Computed values

Within r2SCAN, LaSm₂SbO₇ (space group Cmcm) (remark: 4f levels left out) is found to have a computed Eg (direct) of 3.94 eV. Bi₂OS₂ (space group P4/nmm) was studied in HSE06, where its computed Eg (direct) equals 1.31 eV and its computed band gap with SOC equals 0.69 eV. Experiment gives it a band gap of 0.99 eV (tetragonal layered, CeOBiS2 type, powder, diffuse reflectance) and an optical gap of 0.99 eV (from a Tauc plot that assumes a direct transition, at an unstated temperature, by diffuse reflectance, on a powder). NaCaBiMoO6 (space group P21) was studied in HSE06, where its computed Eg (direct) equals 4.05 eV and its computed band gap with SOC equals 3.95 eV. Sr₃Lu₂Si₃O₁₂ (space group Ia3̄d) was studied in HSE06, where its computed Eg (direct) equals 5.27 eV. Within HSE06, KScOF₂ (space group P4/mmm) is found to have a computed Eg (direct) of 5.61 eV. CdCN2 (space group I-42d) was studied in HSE06, where its computed Eg (direct) equals 4.11 eV and its computed band gap with SOC equals 3.78 eV. CuGe₁₂Si₁₆P₃ (space group P1) was studied in HSE06, where its computed Eg (direct) equals 0.82 eV and its computed band gap with SOC equals 0.58 eV. Ba₄Al₆O₁₃ (space group R32) was studied in HSE06, where its computed Eg (direct) equals 5.20 eV. Within HSE06, NbPtAl (space group F-43m) is found to have a computed Eg (direct) of 0.68 eV and a computed band gap with SOC of 0.49 eV. Within HSE06, ternary skutterudite Rh₂Ge₃Se₃ is found to have a computed Eg (direct) of 0.99 eV and a computed band gap with SOC of 0.97 eV. NbWS₃Cl (space group P3m1) was studied in HSE06+D3, where its computed Eg (direct) equals 1.74 eV, its computed band gap with SOC equals 1.04 eV, its D_calc equals 6.48 g/cm3 and its energy relative to competing phases equals 43 meV/atom. La₂GaAlO₆ (space group R3̄) was studied in HSE06, where its computed Eg (direct) equals 5.84 eV and its computed band gap with SOC equals 5.75 eV. PbHfN₂ (space group P3̄m1) was studied in HSE06, where its computed Eg (direct) equals 0.90 eV. Within r2SCAN, byströmite (magnesium antimonate) is found to have a computed Eg (direct) of 2.12 eV. As measured, MgSb2O6 (P42/mnm) has a band gap of 4.05 eV (powder, UV-vis diffuse reflectance). Within HSE06, Ag₂ZnCl₄ (space group Fd3̄m) is found to have a computed Eg (direct) of 3.48 eV. NaMgAs (space group P4/nmm) was studied in r2SCAN, where its computed Eg (direct) equals 1.70 eV. Within HSE06, LaAgTe₂ (space group R3̄m) is found to have a computed Eg (direct) of 2.31 eV and a computed band gap with SOC of 1.58 eV. Within HSE06, Lu₂ZnSe₄ (space group P6₃mc) is found to have a computed Eg (direct) of 1.74 eV and a computed band gap with SOC of 1.56 eV. BaLuAuSe3 (space group Cmcm) was studied in HSE06, where its computed Eg (direct) equals 2.20 eV. Na₂TaNbTe₄ (space group Pmmn) was studied in HSE06, where its computed Eg (direct) equals 0.89 eV and its computed band gap with SOC equals 0.70 eV. Within HSE06, InGa3N4 (space group Cm) is found to have a computed Eg (direct) of 2.22 eV and a computed band gap with SOC of 2.22 eV. Experimentally, In0.25Ga0.75N (alloy, wurtzite, P63mc) has a band gap of 2.71 eV (film, spectroscopic ellipsometry). Experimentally, InGa3N4 (alloy, P63mc) has a band gap of 2.55 eV (film, 105 nm, 295 K, optical transmission). Within HSEsol, Cs2InAlF6 (space group Fm-3m) is found to have a computed Eg (direct) of 5.65 eV, a computed band gap with SOC of 5.28 eV, a D_calc of 4.84 g/cm3 and an energy relative to competing phases of 54 meV/atom. Hf₃Zr₃O₁₀Se₂ (space group Pc) was studied in HSE06, where its computed Eg (direct) equals 2.39 eV. CsW₂O₆F (space group C2) was studied in HSE06, where its computed Eg (direct) equals 4.52 eV.